Within LAK, Mn3O4 (trimanganese tetroxide) (space group Fdd2) (-2.4% uniaxial strain along [001]) is found to have a largest atomic spin magnetic moment of 4.347 μB. Experimentally, unstrained Mn3O4 (hausmannite, I41/amd) has an ordered moment of 3.78 μB (for Mn, 29 K, tetrahedral A site).
Within PBE+U, gamma-HMnO2 (space group P21/c) (remark: not the ground state) is found to have a largest atomic spin magnetic moment of 3.877 μB.
Within DFT-LDA, Cu2CoSnSe4 (space group C2) is found to have a largest atomic spin magnetic moment of 1.797 μB.
Within DFT (PBEsol), NiCO3 (space group R-3c) (+1% biaxial strain in the (0001) plane) is found to have a largest atomic spin magnetic moment of 1.525 μB. Measurements on NiCO3 (R-3c) find an ordered moment of 1.9 μB (for Ni, at 4.5 K, by neutron diffraction, on a powder).
Ca6Mn3FeO12 (space group R32) was studied in DFT (r2SCAN), where its largest atomic spin magnetic moment equals 4.400 μB.
Within DFT (r2SCAN), NbTiVO6 (space group Cm) (+3% biaxial strain in the (001) plane) is found to have a largest atomic spin magnetic moment of 1.766 μB.
Within PBE+U, Ni2LiP2O8 (space group P2_1/c) is found to have a largest atomic spin magnetic moment of 1.740 μB.
CeC3O6H3 (space group R3m) was studied in hybrid DFT (HSE06), where its largest atomic spin magnetic moment equals 0.977 μB.
MnKCsO3 (space group Cmcm) was studied in DFT (r2SCAN), where its largest atomic spin magnetic moment equals 2.750 μB.
Within PBE+U, K3FeAs2O8 (space group C2/c) is found to have a largest atomic spin magnetic moment of 4.340 μB.
ordered Ba0.5Sr0.5MnO3 (space group P-6m2) (spins alternating (0001) planes) was studied in DFT (PBEsol), where its largest atomic spin magnetic moment equals 2.384 μB and its energy relative to the FM-initialized state equals -294.5 meV per Mn atom.
VNaF4 (space group P2_1/c) was studied in DFT (r2SCAN), where its largest atomic spin magnetic moment equals 1.870 μB.
Within DFT (PBE), Tl2MoKF6 (space group Fm-3m) is found to have a largest atomic spin magnetic moment of 2.529 μB.
Within DFT (PBE), hcp nickel (space group P6_3/mmc) (spins alternating (11-20) planes) is found to have a largest atomic spin magnetic moment of 0.150 μB and an E − E(FM start) of 64.62 meV per Ni atom. Measurements on Ni (Fm-3m) find an ordered moment of 0.62 μB (for Ni, neutron scattering).
Within DFT (PBE), MnBaO2 (space group R-3m) is found to have a largest atomic spin magnetic moment of 4.451 μB.
ordered MnSe0.5Te0.5 (space group P-6m2) (+1.6% biaxial strain in the (0001) plane) was studied in DFT (r2SCAN), where its largest atomic spin magnetic moment equals 4.270 μB.